DFT results

## Li6ZnO4 (space group P42/nmc)
r2SCAN results
calculated energy band gap: 4.34 eV

## NdCdPO (space group P4/nmm)
HSE06 results
remark: 4f levels left out
calculated energy band gap: 2.02 eV

## Pt16Sn15S17 (space group R3)
HSE06 results
calculated energy band gap: 0.74 eV

## yttrium metaborate (YB3O6) (space group R3)
HSE06 results
calculated energy band gap: 6.79 eV

## YReB2 (space group Pnma)
HSE06 results
calculated energy band gap: 0.00 eV

## rhombohedral Lu6MoO12
HSE06 results
calculated energy band gap: 3.41 eV

## Sc3Al5O12 (space group Ia-3d)
an optimally tuned hybrid results
calculated energy band gap: 7.12 eV

## BiSnSbO6 (space group P312)
r2SCAN results
calculated energy band gap: 2.78 eV
measured: BiSnSbO6 (cubic pyrochlore, Fd-3m): band gap 2.83 eV (powder, UV-vis diffuse reflectance)

## RhIrSe3 (space group R3c)
r2SCAN+rVV10 results
calculated energy band gap: 0.17 eV

## Fe2AlGe2 (space group P-4c2)
r2SCAN results
calculated energy band gap: 0.00 eV

## Sc3GeSe2 (space group Immm)
r2SCAN results
calculated energy band gap: 0.00 eV

## Ni4Pd5 (space group I4/mmm)
r2SCAN results
calculated energy band gap: 0.00 eV

## La2P3N7 (space group P-421m)
HSE06 results
calculated energy band gap: 4.20 eV

## YPS (space group Pnma)
HSE06 results
calculated energy band gap: 0.88 eV

## nitryl fluoride (NO2F) (space group C2/c)
HSE06 results
calculated energy band gap: 6.57 eV

## PtSbAs (space group P213)
HSE06 results
calculated energy band gap: 0.35 eV